DFT results

triclinic TlC4O2F2 (P-1); r2SCAN meta-GGA (remark: doubtful: it includes the strain energy of another functional's geometry); formation enthalpy: -0.92 eV/atom
ScNi2Cd (Fm-3m); WC; density of states N(E) averaged over approximately EF ± 0.2 eV: 0.721 states/eV per atom; Fermi-surface average of vF: 4.673 10⁵ m/s
Zr5W2 (R-3m); HISS; volume: 21.0 A^3/atom
rhombohedral praseodymium palladium zinc oxide Pr2PdZnO6 (R-3); DFT (PBEsol); net spin moment: 0.40 μB/atom
trigonal SiSb4Se7 (P-3m1); rVV10; volume: 27.0 A^3/atom
orthorhombic Bi2GeO5 (Cmc21), under biaxial strain of +3% in the (001) plane, other dimensions fixed; MACE-MPA-0 (machine-learned potential); energy difference ΔE with respect to the unstrained lattice: 12.13 meV atom⁻¹; average in-plane stress (tensile positive): 3.823 GPa
monoclinic C6H5ClN2O2 (Pc), at 1 GPa; revPBE0; calculated band gap: 2.86 eV
hexagonal Nb-Ag compound NbAg2 (P6/mmm), using the NbCu2 cell parameters; r2SCAN meta-GGA; bulk modulus K: 424 GPa
A-type Y2O3 (P-3m1), -2.4% uniaxial strain along [1-100]; mBJ; effective mass of electrons: 0.91 m₀
orthorhombic Ti2Br5Cl (Amm2); PBEsol+DMFT; highest long-lived on-site d-electron moment in the paramagnetic (PM) phase: 0.552 μB; largest instantaneous d-shell moment m_inst: 1.451 μB; ratio of the quasiparticle effective mass to the band mass: 1.646
cubic Cr-Ir compound Cr3Ir (Pm-3m); BEEF-vdW; density of states N(E) averaged over approximately EF ± 0.2 eV: 1.349 states/eV per atom; Fermi-surface average of vF: 3.850 10⁵ m/s; Hill-averaged shear modulus GH: 107.1 GPa; Young's modulus (Voigt–Reuss–Hill average): 283.9 GPa; elastic tensor component C11: 357.5 GPa; elastic tensor component C12: 226.4 GPa
H4MnP3NS6 (R3); HSE06 hybrid DFT; largest atomic spin magnetic moment: 4.542 μB
tetragonal ScB4Sb5 (I-4); MVS; hole effective mass (harmonic mean over directions): 0.408 m₀
orthorhombic Cr-Au compound Cr3Au5 (Cmmm); HSE06 hybrid DFT (remark: not the ground state); volume: 17.4 A^3/atom
orthorhombic Zr4N4AtI3 (Amm2); HSE06+D3(BJ) (remark: doubtful: it includes the strain energy of another functional's geometry); total energy with respect to the Fmm2-ordered phase: 0.826 meV atom⁻¹
monoclinic hafnium titanium carbide HfTi5C2 (Pm); r2SCAN meta-GGA (remark: doubtful: it includes the strain energy of another functional's geometry); formation enthalpy: -0.52 eV/atom
FeSi (P21/c); PBEsol+SOC; calculated band gap: 0.00 eV; vs measured: FeSi (cubic B20, P213): band gap = 0.07 eV (single crystal, 10 K, infrared reflectivity with Kramers-Kronig analysis)
monoclinic Pb4Cd2TeSSe4 (C2), under biaxial strain of -0.8% in the (100) plane; DFT (PBEsol) (remark: doubtful: the gap is so narrow that the bands may be crossed or inverted); calculated smallest valence-to-conduction band gap at the same k-point: 0.326 eV
monoclinic lead zirconium oxide Pb2Zr3O8 (C2/m), under biaxial strain of +1.5% in the (010) plane; MN12-SX; calculated band gap: 4.36 eV
orthorhombic hafnium iron silicide Hf2FeSi (Pmmn); HSE06 hybrid DFT; net spin moment: 0.48 μB/atom
tetragonal Ga-Sn-Bi compound GaSnBi (I4mm); mBEEF; density of states N(E) averaged over approximately EF ± 0.2 eV: 0.486 states/eV per atom; Fermi-surface average of vF: 11.28 10⁵ m/s
Mo2Ta2S3Te5 (P3m1); PBEsol+SOC; net spin moment: 0.04 μB/atom
CdCr2GeO6 (R3); HSE06 hybrid DFT (remark: doubtful); hole effective mass (harmonic mean over directions): 4.235 m₀
MoCu2 (I4/mmm); DFT (PBEsol); bulk modulus K: 205 GPa